DFT results

| compound | space group | case | method | volume per atom [Å³ per atom] | expt. |
|---|---|---|---|---|---|
| BaLiSb | P6₃/mmc, hexagonal | - | MN15 | 32 | volume = 31.22 Å³/atom (293 K, diffraction) |
| SrAuCuGe2 | I-4m2 | - | DFT (PBEsol) | 20 | - |
| TiAl4 | R-3m | - | DFT (PBEsol) | 16 | - |
| platinum(IV) oxide | Pa-3, cubic | - | PET-MAD-S 1.6 (machine-learned potential) | 10 | - |
| Mo₂HfSiC₄ | P3m1, trigonal | - | LAK | 13 | - |
| niobium disulphide | R-3m, rhombohedral | external pressure of 1.5 GPa | r²SCAN+rVV10 | 19 | - |
| Sr2AgSb | R-3m | - | TM | 30 | - |
| WMgF₆ | Fm-3m, cubic | - | PET-MAD-S 1.6 (machine-learned potential) | 15 | - |
| AuScF₄ | P4/mmm, tetragonal | - | r²SCAN+D3(BJ)-ATM | 13 | - |
| AuPd₄ | C2/m, monoclinic | - | r²SCAN+SOC | 15 | - |
| Bi₃Sb₂Te | P-3m1, trigonal | - | PET-MAD-S 1.6 (machine-learned potential) | 32 | - |
| Sb₂S₂Se | R3m, rhombohedral | - | r²SCAN+rVV10 | 25 | - |
| Zn2Cl3Br | Pmm2 | - | PET-OMat-S+D3(BJ) (machine-learned potential) | 25 | - |
| ordered Mg₀.₇₅Zn₀.₂₅Te | P-43m, cubic | - | r²SCAN+D3(BJ)-ATM | 32 | - |
| Pt₂Ta | I4/mmm, tetragonal | - | r2SCAN meta-GGA | 16 | Pt2Ta (Cmcm): volume = 15.90 Å³/atom (diffraction) |
| rubidium hexachlorozirconate | R-3, rhombohedral | - | r²SCAN+D3(BJ) | 29 | Rb2ZrCl6 (Fm-3m): volume = 29.29 Å³/atom (diffraction) |